DFT results

Hf2Au (space group I4/mmm) was studied in PBE+rVV10L, where its density of states within about 0.2 eV of the Fermi energy equals 0.360 states/eV per atom and its mean carrier speed at the Fermi energy equals 4.889 10⁵ m/s. shandite Ni3Sn2S2 (at 7.5 GPa) was studied in r²SCAN, where its density of states within about 0.2 eV of the Fermi energy equals 0.406 states/eV per atom. Measurements on unstrained CdTe (zinc blende, F-43m) find a band gap of 1.5 eV. zinc-blende CdTe (space group F-43m) (+1.6% uniaxial strain along [110]) was studied in HSE06, where its calculated minimum direct energy gap equals 1.510 eV. Within r²SCAN, MoP (space group P-6m2) (at 4 GPa) is found to have a density of states within about 0.2 eV of the Fermi energy of 0.359 states/eV per atom, a mean carrier speed at the Fermi energy of 6.579 10⁵ m/s, an unscreened plasma energy averaged over polarisation directions of 5.599 eV, a Drude ħω_p (ab-plane component) of 5.274 eV, a c-axis Drude plasma frequency of 6.199 eV and a (ρλ)_avg over directions of 11.34 10⁻¹⁶ Ω m². GaAlN2 (space group R3m) (under biaxial strain of +0.8% in the (0001) plane) was studied in PBE, where its effective mass of electrons equals 0.21 m_0. Within PET-OMAD-S (machine-learned potential), body-centered cubic Li (under biaxial strain of +0.8% in the (001) plane) is found to have an E(ε) − E(0) of 0.008 meV per atom and an average in-plane normal stress (+ tensile, − compressive) of 0.020 GPa. Within r²SCAN, B2 BePd (space group Pm-3m) is found to have a Debye temperature derived from elastic moduli of 422.9 K. Experimentally, LuH2 (Fm-3m) has a resistivity of 9.3 μΩ cm (cubic fluorite, 295 K, four-probe resistivity). fluorite-type LuH2 was studied in r²SCAN, where its intrinsic resistivity at 300 K equals 14.0 μΩ·cm. Measurements on MgSe (Fm-3m) find a bulk modulus of 62.8 GPa (powder, energy-dispersive X-ray diffraction under pressure). Within PBEsol, MgSe (space group Cmc21) is found to have a bulk modulus B of 48 GPa. In experiments on Li3Sb (Fm-3m), the band gap is 1.25 eV (β). Li3Sb (space group Fm-3m) was studied in PBEsol, where its calculated energy gap equals 0.71 eV. Experimentally, NaCl (Fm-3m) has a volume of 22.42 Å³/atom (295 K, diffraction). rock-salt NaCl was studied in optB88-vdW, where its average volume per atom equals 21.8 A^3/atom. PtCu2 (space group Immm) was studied in PBEsol, where its density of states within about 0.2 eV of the Fermi energy equals 0.416 states/eV per atom, its mean carrier speed at the Fermi energy equals 6.391 10⁵ m/s, its arithmetic mean of the Voigt and Reuss shear moduli equals 61.35 GPa, its Young's modulus (Voigt–Reuss–Hill average) equals 167.2 GPa, its Poisson's ratio νH in the Hill approximation equals 0.363 and its polycrystalline longitudinal elastic wave velocity vl equals 4.511 km s⁻¹. PdAuSiSb (space group P3m1) was studied in PET-OMAD-S (machine-learned potential), where its heat of formation equals -0.17 eV atom⁻¹. MgZnSe2 (space group R3m) was studied in PBEsol, where its heat of formation equals -0.92 eV atom⁻¹. Within PET-MAD-S 1.6 (machine-learned potential), SnCu (space group P6_3/mmc) (with the lattice vectors of AlCu) is found to have an arithmetic mean of the Voigt and Reuss shear moduli of 61.28 GPa, a Young's modulus (Voigt–Reuss–Hill average) of 173.0 GPa, a c11 of 413.0 GPa, a c12 of 312.4 GPa, a c13 of 255.8 GPa and a c33 of 458.6 GPa. Measurements on Ag (Fm-3m) at ambient pressure find an electron–phonon coupling constant of 0.11 (tunnelling). Ag (space group Fm-3m) (at 10 GPa) was studied in r²SCAN, where its electron-phonon coupling parameter equals 0.106 and its electron mean free path λ (300 K) equals 64.40 nm. In the lab, LaS (Fm-3m) shows a volume of 25.08 Å³/atom (diffraction). rock-salt LaS was studied in PBE, where its average volume per atom equals 25.6 A^3/atom. Measurements on unstrained ZnS (zincblende, F-43m) find an electron mass of 0.34 m_e (average mass at zone centre). zinc-blende ZnS (space group F-43m) (+3% biaxial strain in the (001) plane, other dimensions held) was studied in LDA, where its effective mass of electrons equals 0.16 m_0. Within PBEsol, AlB2-type HfB2 is found to have a density of states within about 0.2 eV of the Fermi energy of 0.100 states/eV per atom, an unscreened plasma energy averaged over polarisation directions of 4.699 eV, a Drude ħω_p (ab-plane component) of 4.807 eV, a c-axis Drude plasma frequency of 4.475 eV, a (ρλ)_avg over directions of 22.07 10⁻¹⁶ Ω m² and a (ρλ)_ab of 21.01 10⁻¹⁶ Ω m². Experimentally, TiO2 (I41/amd) has a smallest direct gap of 3.98 eV (anatase, experiment quoted from earlier work). Within HSE06, anatase TiO2 (space group I41/amd) is found to have a calculated minimum direct energy gap of 3.993 eV. Experiment gives GaP (F-43m) a = 5.451 Å (cubic, 300 K) and a density of 4130 kg/m³ (cubic -43m). Within PBEsol, zinc-blende GaP (space group F-43m) is found to have an a-axis lattice constant of 5.439 Å, a mass density of 4.157 g/cc, an average nearest-neighbor distance of 2.355 Å, a shortest center-to-vertex distance in the P coordination polyhedron of 2.355 Å and a longest center-to-vertex distance in the P coordination polyhedron of 2.355 Å. In experiments on unstrained InP (F-43m), the volume is 25.27 Å³/atom (diffraction). zinc-blende InP (space group F-43m) (ε_[001] = -3%, uniaxial) was studied in PBE, where its average volume per atom equals 26.2 A^3/atom. Within PET-OMAD-S (machine-learned potential), Ta3Si (space group Pm-3n) (with the lattice vectors of V3Si) (remark: without LO-TO splitting) is found to have a maximum zone-center phonon frequency (no LO-TO splitting) of 460 cm^-1. In the lab, unstrained BaS (Fm-3m) shows a bulk modulus of 39.42 GPa (powder). NaCl-type BaS (under biaxial strain of -2% in the (001) plane) was studied in PBEsol, where its bulk modulus B equals 54 GPa. When OsO2 (P42/mnm) at ambient pressure is measured, the volume is 10.75 Å³/atom (diffraction). Within PBEsol, OsO2 (space group P42/mnm) (at 5 GPa) is found to have an average volume per atom of 10.4 A^3/atom. Within PET-OMAD-S (machine-learned potential), PdAsSe (space group P2_13) is found to have a polycrystalline longitudinal elastic wave velocity vl of 4.433 km s⁻¹, a speed of sound (shear waves, polycrystal) of 2.165 km s⁻¹ and a Debye temperature derived from elastic moduli of 272.5 K. Measurements on LaB6 (Pm-3m) find a formation enthalpy of -400.4 kJ/mol (298 K, solution calorimetry in Pt). LaB6 (space group Pm-3m) was studied in r²SCAN+rVV10 (remark: doubtful: it includes the strain energy of another functional's geometry), where its heat of formation equals -0.63 eV atom⁻¹. HfMoN2 (space group P-6m2) was studied in r²SCAN (remark: doubtful), where its 300 K lattice-scattering resistivity in the basal plane equals 116.8 μΩ·cm, its phonon-limited electrical resistivity ρc at room temperature equals 163.8 μΩ·cm, its electron-phonon coupling parameter equals 1.473 and its electron mean free path λ (300 K) equals 1.157 nm. HfNbSi (space group P3m1) was studied in PET-MAD-S 1.6 (machine-learned potential), where its c44 equals 75.78 GPa, its Poisson's ratio νH in the Hill approximation equals 0.340, its polycrystalline longitudinal elastic wave velocity vl equals 4.663 km s⁻¹, its speed of sound (shear waves, polycrystal) equals 2.295 km s⁻¹ and its Debye temperature derived from elastic moduli equals 287.6 K. CaAl2Ga2 (space group P-3m1) (with the lattice vectors of CaAl2Si2) was studied in PBE, where its density of states within about 0.2 eV of the Fermi energy equals 0.551 states/eV per atom. rock-salt CdO was studied in PBEsol, where its arithmetic mean of the Voigt and Reuss shear moduli equals 48.27 GPa, its Young's modulus (Voigt–Reuss–Hill average) equals 130.4 GPa, its c11 equals 214.4 GPa, its c12 equals 111.6 GPa, its c44 equals 46.26 GPa and its Poisson's ratio νH in the Hill approximation equals 0.351. In the lab, BN (hexagonal (layered), P63/mmc) shows a smallest direct gap of 6.42 eV (film, 300 K, photocurrent excitation spectroscopy). cubic BN (under biaxial strain of +0.5% in the (001) plane) was studied in PBEsol, where its calculated minimum direct energy gap equals 8.684 eV.